C4H13NO6P2Zn (P-1): theory against experiment

Volume: measured: 9.31 Å³/atom (130 K, diffraction) | calculated: r2SCAN+rVV10 8.94 Å³/atom